Computed values

r2SCAN+rVV10 predicts that YSbSe3 (space group P21/m) has a volume of 28.4 Å³ per atom.

r²SCAN gives Hf3GaC2 (space group P63/mmc) a volume of 15.0 Å³ per atom.

r2SCAN+U predicts that trigonal CaMnTeO6 (space group P312, no. 149) has a volume of 12.4 Å³ per atom.

r²SCAN gives cubic LiBa4Sb3O12 (space group Im-3m, no. 229) a volume of 14.0 Å³ per atom.

r²SCAN gives monoclinic Na8Cu5O10 (space group Cm, no. 8) a volume of 13.0 Å³ per atom.

r²SCAN gives orthorhombic ZnAlCrS4 (space group Imma, no. 74) a volume of 17.9 Å³ per atom.

r²SCAN predicts that cubic Y3Bi5O12 (space group I-43m, no. 217) has a volume of 16.6 Å³ per atom.

Experimentally, Ag6GeO4(SO4) (I41/amd) has a volume of 14.42 Å³/atom (diffraction). r²SCAN predicts that tetragonal Ag6GeO4(SO4) (space group I41/amd, no. 141) has a volume of 13.9 Å³ per atom.